compound & space group & system & method & remark & result & experiment \\
\hline
lithium tantalum niobium oxide (Li$_2$TaNbO$_6$) & #146 & - & DFT (PBE) & - & orientationally averaged effective hole mass (harmonic average) 1.900 m_0 & - \\
lithium chromium sulfide (LiCrS$_2$) & #164 & - & SevenNet-0 (machine-learned potential) & not the ground state & mean atomic volume 16.0 Å³/atom & volume = 15.57 Å³/atom (diffraction) \\
tetragonal BiOCl & #129 & under uniaxial strain of +1% in the [001] direction & r2SCAN+D4 & - & E(ε) − E(0) 0.106 meV per atom; σ$_{uniaxial}$ (tensile > 0) 0.374 GPa & - \\
Ca2TiGeO6 & P4/mmm & - & DFT (PBE) & - & orientationally averaged effective hole mass (harmonic average) 1.124 m_0 & - \\
HfTaNbTiO8 & Cmm2 & - & TPSS & - & net magnetic moment μ 0.17 Bohr magnetons per atom & - \\
lanthanum nickel boride (LaNi$_4$B) & #191 & - & DFT (PBE) & - & net magnetic moment μ 0.00 Bohr magnetons per atom & - \\
Pb4SSe3 & Pmm2 & - & rev-vdW-DF2 & doubtful & orientationally averaged effective hole mass (harmonic average) 0.124 m_0 & - \\
cesium strontium bromide (CsSrBr$_3$) & #62 & under uniaxial strain of -2.25% in the [010] direction & hybrid DFT (HSE06) & - & calculated minimum vertical band gap 5.939 eV & - \\
AuCu3-type ScIn$_3$ & #221 & +2% (001) biaxial strain & SCAN & - & electronic density of states near the Fermi level (within about 0.2 eV) 0.445 states/eV per atom; Fermi-surface average of v$_F$ 6.350 10⁵ m/s & - \\
intermetallic Mn$_3$Fe$_3$Ga$_2$ & #12 & - & DFT (PBEsol) & - & calculated band gap E$_g$ 0.00 eV & - \\
NbWMo2 & Pm & -1% biaxial strain in the (001) plane & DFT (PBEsol) & - & electronic density of states near the Fermi level (within about 0.2 eV) 0.429 states/eV per atom; E(ε) − E(0) 4.206 meV per atom; avg. in-plane stress (+ = tension) -4.143 GPa & - \\
intermetallic LaZn$_5$ & #191 & - & DFT (PBEsol) & - & electronic density of states near the Fermi level (within about 0.2 eV) 0.403 states/eV per atom & - \\
tungsten boride (W$_2$B) & #60 & - & DFT (r2SCAN) & - & mean atomic volume 13.1 Å³/atom & W2B (I4/mcm): volume = 12.26 Å³/atom (diffraction) \\
Hf$_5$CN$_4$ & #87 & at the lattice parameters of Ti$_5$CN$_4$ & revTPSS & - & DOS at E$_F$ 0.191 states/eV per atom & - \\
thortveitite-type In$_2$Si$_2$O$_7$ & - & +0.75% (100) biaxial strain & DFT (PBE) & - & distance from indium to the furthest atom in its first coordination sphere 2.284 Å; perpendicular strain ε$_⊥$ along the (100) normal -0.649 % & - \\
Cd$_2$SnSiN$_4$ & #7 & shear strain of +3% between the [010] and [001] directions & DFT (PBE) & - & average nearest-neighbor distance ⟨d$_{NN}$⟩ 1.964 Å; shortest center-to-vertex distance in the Cd coordination polyhedron 2.239 Å; distance from cadmium to the furthest atom in its first coordination sphere 2.406 Å & - \\
nickel magnesium silicide (Ni$_4$MgSi) & #187 & at a pressure of 10 GPa & DFT (PBE) & - & electronic density of states near the Fermi level (within about 0.2 eV) 0.575 states/eV per atom & - \\
ZrSiO4 & C2 & - & PBEsol+U & - & electron effective mass 0.67 m_0 & - \\
Al$_2$PAs & #31 & - & rev-vdW-DF2 & - & mean atomic volume 22.1 Å³/atom & - \\
Al5PAs2Sb2 & R3m & - & DFT (PBEsol) & - & mean atomic volume 24.7 Å³/atom & - \\
TiV2NbO8 & Cmmm & - & SCAN & - & electronic density of states near the Fermi level (within about 0.4 eV) 0.270 states/eV per atom; spin polarization P close to the Fermi level 98.33 %; maximum spin magnetic moment on a single atom 1.403 Bohr magnetons & - \\
wurtzite MgTe & - & +0.8% (11$\bar{2}$0) biaxial strain & DFT (LDA) & - & mean atomic volume 33.3 Å³/atom & unstrained MgTe (P63mc): volume = 33.00 Å³/atom (diffraction) \\
barium zirconium titanium oxide (Ba$_2$ZrTiO$_6$) & #123 & - & DFT (PBE) & doubtful & electron effective mass 0.67 m_0 & - \\
magnesium zinc oxide (Mg$_3$Zn$_5$O$_8$) & #6 & ordered Pm structure with 42% unlike-atom pairs & DFT (r2SCAN) & doubtful: it includes the strain energy of another functional's geometry & E$_{rel}$ (reference: Pm ordering, 46% unlike pairs) 0.547 meV per atom & - \\
Sn$_2$SeTe & #38 & (001) biaxial strain, ε$_∥$ = +3%, ε$_⊥$ = 0 & DFT (LDA) & - & E(ε) − E(0) 19.49 meV per atom; avg. in-plane stress (+ = tension) 3.461 GPa & - \\
monoclinic ZrO2 & P21/c & -3% biaxial strain in the (001) plane & DFT (r2SCAN) & - & calculated band gap E$_g$ 4.46 eV & unstrained ZrO2 (monoclinic, P21/c): band gap = 5.83 eV (direct) \\
GaIn$_2$NAs$_2$ & #119 & - & PET-MAD-S 1.6+D3(BJ) (machine-learned potential) & without LO-TO splitting & highest-frequency Γ mode without LO–TO splitting 428 1/cm & - \\
KAu3S2 & C2/m & - & PBE+D3 & doubtful: it includes the strain energy of another functional's geometry & formation energy from the elements -0.26 eV per atom & - \\
GeSi$_3$O$_8$ & #65 & - & DFT (PBEsol) & without LO-TO splitting & highest-frequency Γ mode without LO–TO splitting 900 1/cm & - \\
SnGeSe$_2$ & #6 & shear strain of +3.6% between the [001] and [010] directions & r2SCAN+rVV10 & doubtful: the gap is so narrow that the bands may be crossed or inverted & calculated minimum vertical band gap 0.188 eV & - \\
vanadium tungsten tantalum carbide (VWTaC$_3$) & #156 & - & MS2 & doubtful: it includes the strain energy of another functional's geometry & formation energy from the elements -0.22 eV per atom & - \\
Ga$_2$AlAs$_2$P & #119 & - & DFT (r2SCAN) & - & electron effective mass 0.10 m_0 & - \\